Computed values

We ran PBEsol on a neutral Ti interstitial in Zr3Ti2Pt3 in P63/mcm (32-atom cell, from the pure elements) and found that its formation energy E_f is 2.25 eV. We ran PBEsol on a (100)-oriented film of Pd2V (roughly 12 Å in thickness, outermost Pd sites occupied by Pt) and found that its DOS near E_F (about ±0.2 eV) is 0.966 states/eV per atom. We ran RS-DDH on a neutral Cl vacancy in Sb3O4Cl in P2/c (32-atom cell) and found that its calculated width of the largest electronic gap close to E_F is 2.099 eV, its calculated energy of the lowest unoccupied state relative to the highest occupied state is 1.325 eV and its total magnetic moment per cell is 1 μ_B. When the AlCuLu (10-10) surface in P-62m (18.1 Å thick) is calculated with BEEF-vdW (remark: doubtful), the DOS near E_F (about ±0.2 eV) is 0.551 states/eV per atom. When a neutral Se vacancy (site 3 of 3) in Ga4Se3S in P-6m2 (48-atom cell) is calculated with GW (G0W0 from r²SCAN), the calculated width of the largest electronic gap close to E_F is 1.329 eV and the calculated energy of the lowest unoccupied state relative to the highest occupied state is 1.329 eV. When zinc replacing aluminum (ZnAl) (site 1 of 2) in Al3Ga2In2Sb7 in Imm2 (substitution level 1/6) is calculated with HSE06, the calculated width of the largest electronic gap close to E_F is 0.938 eV and the calculated energy of the lowest unoccupied state relative to the highest occupied state is 0.000 eV. When SnSc7O12 in P1 (short dopant–dopant distance) is calculated with HSE06, the calculated width of the largest electronic gap close to E_F is 2.836 eV and the calculated energy of the lowest unoccupied state relative to the highest occupied state is 2.638 eV. We ran SCAN+rVV10 on neutral antisite aluminum on the silicon sublattice (AlSi) in Al3Ca4Si in Pmm2 (32-atom host supercell, chemical potentials taken from the elemental phases) (remark: doubtful: it includes the strain energy of another functional's geometry) and found that its formation energy E_f is 0.81 eV. When chlorine replacing oxygen (ClO) (site 4 of 4) in ZnBa2Si2O7 in C2/c (substitution level 1/14) is calculated with r²SCAN-L (remark: doubtful: it includes the strain energy of another functional's geometry), the substitution energy E_sub is 4.72 eV. When V3SrBa2O9 in P-3m1 is calculated with MACE-MPA-0 (machine-learned potential), the maximum phonon frequency at Γ (simulation cell) is 520.0 1/cm. We ran HSE06 on In4AlCu3Ni2 in Cm (remark: doubtful: it includes the strain energy of another functional's geometry) and found that its enthalpy of mixing ΔH_mix from the Cm end members Ni2Cu3Al5 and Ni2Cu3In5 is 5.839 meV atom⁻¹. We ran HSE06+D3 on a 2D form of Sn3ZrSe8 in P2/m (2-layer-thick film) and found that its energy of cleavage is 0.22 J/m². When Sn substituting for Si (site 6 of 7) in Si7C3Ge4 in P1 (1 in 14) is calculated with r²SCAN+SOC (remark: doubtful: it includes the strain energy of another functional's geometry), the substitution energy E_sub is 0.49 eV. When the (010) surface of Cd2HgSSe2 in Cmc21 (7.4 Å film) is calculated with sX-LDA, the calculated lowest direct band-gap energy E_dir is 1.761 eV. When the Cd3S2Se (10-10) surface in P63mc (3.6 Å thick) is calculated with r2SCAN, the surface energy per unit area is 0.32 J/m². When the neutral sulfur self-interstitial (S(i)) in Pt2SSe3 in P3m1 (periodic cell with 24 atoms) is calculated with rev-vdW-DF2, the DOS near E_F (about ±0.4 eV) is 0.254 states/eV per atom. We ran GAM on cadmium replacing gallium (CdGa) in GaTi4N2 in Cmcm (substitution level 1/6) (remark: doubtful: it includes the strain energy of another functional's geometry) and found that its substitution energy E_sub is 2.20 eV. Experiment gives PbMgF6 (R-3) a volume of 13.88 Å³/atom (diffraction). We ran HSE06 on PbMgF6 in R-3 and found that its cell volume per atom is 15.0 Å3/atom. When a neutral B interstitial in Ti3ZnCN in P-3m1 (48-atom cell, from the pure elements) is calculated with PET-OMAD-S (machine-learned potential), the formation energy E_f is -0.44 eV. When the MoW5V6 (001) surface in Immm (12.9 Å thick) is calculated with HSE06, the DOS near E_F (about ±0.2 eV) is 0.686 states/eV per atom. We ran r2SCAN on the ZrSi2-type HfGe2 (100) surface (5.7 Å thick) and found that its average nearest-neighbor distance is 2.643 Å and its shortest interatomic distance is 2.434 Å. When the PdRb2F3Br (110) surface in Amm2 (7.2 Å thick) is calculated with vdW-DF-C09 (remark: doubtful: the cells may differ in a second way, such as a distortion that only some of them made, so their differences needn't come from the stated change), the IP is 4.84 eV. We ran PET-OMat-S (machine-learned potential) on neutral antisite indium on the aluminum sublattice (InAl) in Al2InSc3N6 in P-3m1 (48-atom host supercell, chemical potentials taken from the elemental phases) and found that its formation energy E_f is 3.36 eV. When zinc replacing indium (ZnIn) in InSc2Mg in P4/mmm (substitution level 1/8) is calculated with PBEsol, the DOS near E_F (about ±0.4 eV) is 0.885 states/eV per atom.